Calculated properties

Within PBE+rVV10L, perovskite RbVF3 is found to have a total magnetic moment per atom of 0.00 μB/atom.
PtFe (P4/mmm) was studied in r²SCAN+rVV10, where its total magnetic moment per atom equals 1.61 μB/atom. As measured, Fe0.5Pt0.5 (alloy, Fm-3m) has a saturation moment per atom of 1.48 μB (4.2 K, magnetization).
Na2SnV3O8 (Cc, #9) was studied in PBE+U, where its total magnetic moment per atom equals 0.36 μB/atom.
MnCo7 (P4/mmm) (-2.4% biaxial strain in the (001) plane) was studied in GGA-PBEsol, where its total magnetic moment per atom equals 1.23 μB/atom.
Within PW91, rutile-type MnF2 (+2.4% biaxial strain parallel to (001)) (remark: not the ground state) is found to have a total magnetic moment per atom of 1.67 μB/atom.
NaCrTe2 (R-3m) was studied in revPBE, where its total magnetic moment per atom equals 0.75 μB/atom. Experimentally, NaCrTe2 (P-3m1) has a saturation moment per atom of 0.65 μB (single crystal, in a saturating field, 2 K, SQUID magnetometry).
Co2SSe (P4mm, #99) was studied in LDA (remark: doubtful), where its total magnetic moment per atom equals 0.04 μB/atom.
MgCu4Sn-type MgGdNi4 was studied in WC, where its total magnetic moment per atom equals 1.15 μB/atom.
CaTaFe4 (F-43m, #216) (ε_biax = +3% in the (001) plane, all other strains zero) was studied in GGA-PBEsol, where its total magnetic moment per atom equals 1.04 μB/atom.
marcasite-type CrSb2 was studied in GGA-PBE (remark: not the ground state), where its total magnetic moment per atom equals 0.67 μB/atom. Measurements on CrSb2 (I4/mcm) find a saturation moment per atom of 0.4 μB (saturation moment).
Within PW91, Heusler MnPd2Sb (Fm-3m, #225) is found to have a total magnetic moment per atom of 1.10 μB/atom. As measured, MnPd2Sb (Fm-3m) has a saturation moment per atom of 1.1 μB (L2_1 Heusler).
Within GGA-PBE, CaNi8Si3 (C2/c, #15) is found to have a total magnetic moment per atom of 0.00 μB/atom.
Within r²SCAN, FePS3 (C2/m, #12) (remark: not the ground state) is found to have a total magnetic moment per atom of 0.00 μB/atom.
CoAl (Pm-3m, #221) (lattice parameters set to RuAl values) was studied in LAK (remark: doubtful), where its total magnetic moment per atom equals 0.36 μB/atom.
Within LDA, cubic perovskite RbMnF3 (Pm-3m) (+3% uniaxial strain along [110]) is found to have a total magnetic moment per atom of 0.00 μB/atom.
Within GGA-PBEsol, NdIr3B2 (P6/mmm, #191) (-1.2% strain applied along the [11-20] axis) (remark: doubtful: the run may have ended in a false, metastable or unconverged electronic or spin state) is found to have a total magnetic moment per atom of 0.55 μB/atom.